lanthanum iridium telluride La<sub>2</sub>IrTe (R-3m) by PBEsol+SOC -> D(E) averaged from about 0.2 eV below to about 0.2 eV above E<sub>F</sub> 0.621 states/eV per atom
vanadium tetraphosphide (VP<sub>4</sub>) (C2/c), -1.6% biaxial strain in the (100) plane by r²SCAN -> D(E) averaged from about 0.2 eV below to about 0.2 eV above E<sub>F</sub> 0.431 states/eV per atom, strain energy E<sub>s</sub> 6.177 meV atom⁻¹, direction-averaged in-plane stress σ<sub>ip</sub> (positive for tension) -4.116 GPa
Pt-Zn-Cu compound PtZn<sub>2</sub>Cu<sub>4</sub> (I4/mmm) by HSE06 -> D(E) averaged from about 0.2 eV below to about 0.2 eV above E<sub>F</sub> 0.156 states/eV per atom
ordered PbGe<sub>0.6</sub>Si<sub>0.4</sub> (R3m) by PBEsol -> D(E) averaged from about 0.2 eV below to about 0.2 eV above E<sub>F</sub> 0.382 states/eV per atom
Zr-Rh-Pd-Cu compound ZrRhPdCu (Pmmm), on the lattice of ZrRhPdAu by LDA (VWN) -> D(E) averaged from about 0.2 eV below to about 0.2 eV above E<sub>F</sub> 0.287 states/eV per atom, mean Fermi velocity ⟨v<sub>F</sub>⟩ 3.126 10⁵ m/s
cadmium lanthanum oxide CdLa<sub>3</sub>O (Pm-3m) by WC (remark: doubtful) -> D(E) averaged from about 0.2 eV below to about 0.2 eV above E<sub>F</sub> 0.640 states/eV per atom
magnesium yttrium lanthanum oxide MgYLa<sub>2</sub>O (P4/mmm) by PBEsol -> D(E) averaged from about 0.2 eV below to about 0.2 eV above E<sub>F</sub> 0.840 states/eV per atom, Voigt–Reuss–Hill shear modulus 35.80 GPa, VRH-averaged elastic modulus E 90.50 GPa, elastic stiffness coefficient c<sub>11</sub> 113.4 GPa, elastic stiffness coefficient c<sub>12</sub> 20.20 GPa, elastic stiffness coefficient c<sub>13</sub> 49.15 GPa
NbCo3Si4 (R3) by LDA -> D(E) averaged from about 0.2 eV below to about 0.2 eV above E<sub>F</sub> 0.811 states/eV per atom
MgY2Cu (P4mm), on the lattice of MgY2Ag by AM05 -> D(E) averaged from about 0.2 eV below to about 0.2 eV above E<sub>F</sub> 1.268 states/eV per atom, mean Fermi velocity ⟨v<sub>F</sub>⟩ 2.695 10⁵ m/s, maximum local spin moment 0.012 μB
Y3ScIr4 (P4/mmm) by PBEsol -> D(E) averaged from about 0.2 eV below to about 0.2 eV above E<sub>F</sub> 0.322 states/eV per atom, Voigt–Reuss–Hill shear modulus 61.61 GPa, VRH-averaged elastic modulus E 162.9 GPa, elastic stiffness coefficient c<sub>11</sub> 233.2 GPa, elastic stiffness coefficient c<sub>12</sub> 89.60 GPa, elastic stiffness coefficient c<sub>13</sub> 123.8 GPa
Ca-Y-Rh compound CaYRh<sub>2</sub> (Fm-3m), on the lattice of CaYPt2 by rMS-RPBEl -> D(E) averaged from about 0.2 eV below to about 0.2 eV above E<sub>F</sub> 0.397 states/eV per atom, mean Fermi velocity ⟨v<sub>F</sub>⟩ 7.604 10⁵ m/s
PtIn4 (Pm-3m), on the lattice of CoIn4 by HSE06 -> D(E) averaged from about 0.2 eV below to about 0.2 eV above E<sub>F</sub> 0.373 states/eV per atom
InB3As2Sb2 (P-4m2) by WC -> D(E) averaged from about 0.2 eV below to about 0.2 eV above E<sub>F</sub> 0.048 states/eV per atom
SrRh2Zn (R-3m) by HSE03+SOC -> D(E) averaged from about 0.2 eV below to about 0.2 eV above E<sub>F</sub> 0.454 states/eV per atom, mean Fermi velocity ⟨v<sub>F</sub>⟩ 3.947 10⁵ m/s
LuNiCuZn (R3m) by r²SCAN+rVV10 -> D(E) averaged from about 0.2 eV below to about 0.2 eV above E<sub>F</sub> 0.498 states/eV per atom, mean Fermi velocity ⟨v<sub>F</sub>⟩ 5.981 10⁵ m/s, unscreened plasma energy averaged over polarisation directions 6.131 eV, intraband plasma frequency ω<sub>p</sub> (E ∥ ab) 6.796 eV, Drude plasma energy ħω_p along the c axis 4.518 eV, ρ<sub>0λ</sub> averaged over transport directions 9.251 10⁻¹⁶ Ω m²
titanium gallium nitride Ti<sub>2</sub>GaN (R-3m) by r²SCAN+rVV10 -> D(E) averaged from about 0.2 eV below to about 0.2 eV above E<sub>F</sub> 0.404 states/eV per atom, mean Fermi velocity ⟨v<sub>F</sub>⟩ 3.564 10⁵ m/s
P<sub>4</sub>Te<sub>3</sub> (R-3m), at 1.5 GPa by rVV10 -> D(E) averaged from about 0.2 eV below to about 0.2 eV above E<sub>F</sub> 0.130 states/eV per atom
ytterbium manganese antimonide YbMn<sub>2</sub>Sb<sub>2</sub> (P-3m1) by PBEsol (remark: not the ground state) -> D(E) averaged from about 0.2 eV below to about 0.2 eV above E<sub>F</sub> 1.341 states/eV per atom, electron spin polarization in an energy window around E<sub>F</sub> -4.71 %, maximum local spin moment 2.734 μB; vs measured: ordered moment 3.6 μB (for Mn, give or take 0.1, by neutron diffraction)
barium nickel copper silicide BaNiCuSi (P-6m2) by r²SCAN -> D(E) averaged from about 0.2 eV below to about 0.2 eV above E<sub>F</sub> 0.532 states/eV per atom
La<sub>4</sub>Pd<sub>2</sub>Zn<sub>2</sub>BC (I4/mmm), -1.2% uniaxial strain along [100] by optB88-vdW -> D(E) averaged from about 0.2 eV below to about 0.2 eV above E<sub>F</sub> 0.684 states/eV per atom
AlB2-type chromium diboride (P6/mmm), +1.5% biaxial strain in the (11-20) plane by LDA -> D(E) averaged from about 0.2 eV below to about 0.2 eV above E<sub>F</sub> 0.839 states/eV per atom, mean Fermi velocity ⟨v<sub>F</sub>⟩ 2.672 10⁵ m/s, electron spin polarization in an energy window around E<sub>F</sub> 44.61 %, maximum local spin moment 0.940 μB; vs measured: unstrained CrB2 (hexagonal C32 (AlB2-type), P6/mmm): ordered moment 0.5 μB (single crystal, for Cr, neutron scattering)
ordered In<sub>0.5</sub>Ga<sub>0.5</sub>Sb (R3m) by PBEsol -> D(E) averaged from about 0.2 eV below to about 0.2 eV above E<sub>F</sub> 0.041 states/eV per atom
Ti-V-W compound Ti<sub>2</sub>V<sub>2</sub>W<sub>3</sub> (R-3m) by r²SCAN+D3(BJ) -> D(E) averaged from about 0.2 eV below to about 0.2 eV above E<sub>F</sub> 1.315 states/eV per atom
cubic antiperovskite Ca3AuN, +2.4% [001] uniaxial strain by PBEsol -> D(E) averaged from about 0.2 eV below to about 0.2 eV above E<sub>F</sub> 0.513 states/eV per atom, strain energy E<sub>s</sub> 3.980 meV atom⁻¹, uniaxial normal stress (compression negative) 2.333 GPa
Rh-Al compound RhAl<sub>3</sub> (Pm-3n) by optB88-vdW -> D(E) averaged from about 0.2 eV below to about 0.2 eV above E<sub>F</sub> 0.185 states/eV per atom
Nb-Mo-Pt compound Nb<sub>4</sub>Mo<sub>3</sub>Pt (Pmmm), +4.5% biaxial strain in the (001) plane, other dimensions held by GAM -> D(E) averaged from about 0.2 eV below to about 0.2 eV above E<sub>F</sub> 0.831 states/eV per atom, strain energy E<sub>s</sub> 89.13 meV atom⁻¹, direction-averaged in-plane stress σ<sub>ip</sub> (positive for tension) 17.79 GPa
Mg-Sr compound Mg<sub>3</sub>Sr (Fm-3m) by vdW-DF-cx (remark: doubtful: the k-mesh, or the interpolation on it, may be too coarse) -> D(E) averaged from about 0.2 eV below to about 0.2 eV above E<sub>F</sub> 0.672 states/eV per atom, mean Fermi velocity ⟨v<sub>F</sub>⟩ 5.303 10⁵ m/s
Hf-Pt-Zn compound HfPtZn<sub>4</sub> (P6/mmm) by N12-SX -> D(E) averaged from about 0.2 eV below to about 0.2 eV above E<sub>F</sub> 0.202 states/eV per atom
MoAs2 (C2/m), +6.75% shear strain between [001] and [010] by HISS -> D(E) averaged from about 0.2 eV below to about 0.2 eV above E<sub>F</sub> 0.108 states/eV per atom, strain energy E<sub>s</sub> 15.27 meV atom⁻¹, shear component of the stress tensor 4.373 GPa
Mn-In-Sn compound MnInSn (I4mm) by LDA -> D(E) averaged from about 0.2 eV below to about 0.2 eV above E<sub>F</sub> 0.768 states/eV per atom, mean Fermi velocity ⟨v<sub>F</sub>⟩ 4.308 10⁵ m/s, electron spin polarization in an energy window around E<sub>F</sub> -30.48 %, maximum local spin moment 3.105 μB
niobium molybdenum germanide NbMoGe<sub>2</sub> (Imm2) by PBEsol -> D(E) averaged from about 0.2 eV below to about 0.2 eV above E<sub>F</sub> 0.638 states/eV per atom, mean Fermi velocity ⟨v<sub>F</sub>⟩ 3.018 10⁵ m/s, Voigt–Reuss–Hill shear modulus 70.16 GPa, VRH-averaged elastic modulus E 185.8 GPa, unscreened plasma energy averaged over polarisation directions 3.401 eV, ρ<sub>0λ</sub> averaged over transport directions 15.69 10⁻¹⁶ Ω m²
titanium telluride Ti<sub>3</sub>Te (Pm-3m) by MS0 -> D(E) averaged from about 0.2 eV below to about 0.2 eV above E<sub>F</sub> 1.252 states/eV per atom